Computed values

tetragonal CdAg<sub>2</sub>SiSe<sub>4</sub> (space group #121) was studied in DFT (r2SCAN) (remark: without LO-TO splitting), where its highest zone-center phonon equals 407 cm⁻¹.
trigonal Na<sub>3</sub>HCl<sub>2</sub> (space group #164) was studied in PET-MAD-S 1.6+D3(BJ) (machine-learned potential), where its volume equals 19.2 Å³ per atom.
Within MACE-MPA-0 (machine-learned potential), cubic NbHfK<sub>2</sub>O<sub>6</sub> (space group #225) is found to have a shear modulus (Hill average) of 80.91 GPa, a Young's modulus (Hill average) of 204.4 GPa, an elastic constant C11 of 297.2 GPa, an elastic constant C12 of 67.18 GPa, an elastic constant C44 of 63.74 GPa and a Poisson's ratio (Hill average) of 0.263.
tetragonal HgAu<sub>2</sub>GeTe<sub>4</sub> (space group #121) was studied in DFT (r2SCAN) (remark: without LO-TO splitting), where its highest zone-center phonon equals 206 cm⁻¹.
Within DFT-PBEsol, tetragonal Zn<sub>5</sub>S<sub>2</sub>Te<sub>3</sub> (space group #119) (remark: doubtful) is found to have a static dielectric constant of 11.1.
Within DFT-PBEsol, tetragonal GaInMn<sub>2</sub> (space group #123) is found to have an elastic constant C12 of 66.24 GPa, an elastic constant C13 of 94.93 GPa, an elastic constant C33 of 150.5 GPa, an elastic constant C44 of 77.25 GPa, a largest spin moment on one atom of 2.583 μB and a Poisson's ratio (Hill average) of 0.285.
Within TPSSh, rhombohedral SnHgPb<sub>2</sub>Se<sub>4</sub> (space group #166) is found to have a computed band gap of 0.53 eV.
tetragonal PdCoSr<sub>2</sub>N (space group #123) was studied in hybrid DFT (HSE06), where its volume equals 20.3 Å³ per atom.
orthorhombic Al<sub>2</sub>Mo<sub>3</sub>Ti<sub>3</sub> (space group #25) was studied in DFT-PBEsol, where its elastic Debye temperature equals 352.0 K.
Within BLYP, rhombohedral SnCdPb<sub>2</sub>Te<sub>4</sub> (space group #160) (remark: doubtful: it relaxed to a cell whose proportions differ from the given one's by over 8%) is found to have a volume of 38.9 Å³ per atom.
Within PET-OMAD-S (machine-learned potential), tetragonal AlHfS (space group #129) is found to have a volume of 17.3 Å³ per atom.
Within MACE-MPA-0 (machine-learned potential), hexagonal ZnNaAs (space group #187) is found to have a formation energy of -0.39 eV per atom.
Within PET-OMat-S+D3(BJ) (machine-learned potential), rhombohedral SnPb<sub>2</sub>Cd<sub>2</sub>S<sub>5</sub> (space group #160) is found to have a shear modulus (Hill average) of 27.48 GPa, a Young's modulus (Hill average) of 71.93 GPa, an elastic constant C11 of 93.39 GPa, an elastic constant C12 of 44.60 GPa, an elastic constant C13 of 47.46 GPa and an elastic constant C33 of 99.67 GPa.
wolframite TaInO<sub>4</sub> (+0.5% uniaxial strain along [010]) was studied in HISS, where its computed band gap equals 6.21 eV.
orthorhombic MgGeZn<sub>2</sub>S<sub>2</sub>O<sub>2</sub> (space group #25) was studied in hybrid DFT (HSE06), where its highest zone-centre vibration of the computed cell equals 529.5 cm⁻¹.
rhombohedral Ga<sub>2</sub>PSb (space group #160) (-1.2% biaxial strain in the (0001) plane) was studied in MACE-MPA-0 (machine-learned potential) (remark: without LO-TO splitting), where its highest zone-center phonon equals 356 cm⁻¹.
tetragonal In<sub>4</sub>NPAs<sub>2</sub> (space group #82) was studied in hybrid DFT (HSE06) (remark: doubtful: the gap is so narrow that the bands may be inverted), where its hole mass (harmonic mean over directions) equals 0.070 m_e.
Within MACE-MPA-0 (machine-learned potential), Na2ZnSiSe4 (space group I-42m) (remark: without LO-TO splitting) is found to have a highest zone-center phonon of 401 cm⁻¹.
rhombohedral ZnCd<sub>5</sub>SSe<sub>5</sub> (space group #146) was studied in DFT-PBEsol, where its lowest optical phonon at the zone centre (negative if imaginary) equals 35.98 cm⁻¹.
orthorhombic BePb<sub>2</sub>S<sub>3</sub> (space group #71) was studied in mBEEF, where its density of states within about 0.2 eV of the Fermi level equals 0.066 states/eV per atom.
orthorhombic CuBiO<sub>4</sub> (space group #65) (+0.5% biaxial strain in the (001) plane) was studied in DFT-PBEsol, where its lowest optical phonon at the zone centre (negative if imaginary) equals 114.7 cm⁻¹.
Within Stillinger-Weber (force field), rhombohedral Hg<sub>2</sub>Cd<sub>3</sub>Se<sub>5</sub> (space group #160) (-1% biaxial strain in the (10-10) plane) (remark: without LO-TO splitting) is found to have a highest zone-center phonon of 257 cm⁻¹.
tetragonal NbAs (space group #109) (-1% biaxial strain in the (110) plane) was studied in hybrid DFT (HSE06), where its computed band gap equals 0.00 eV. When unstrained NbAs (I41md) is measured, the band gap is 0 eV (a metal, no gap).
Within DFT (LDA), Zn6S3Se2Te (space group P-4m2) (remark: doubtful) is found to have a hole mass (harmonic mean over directions) of 0.455 m_e.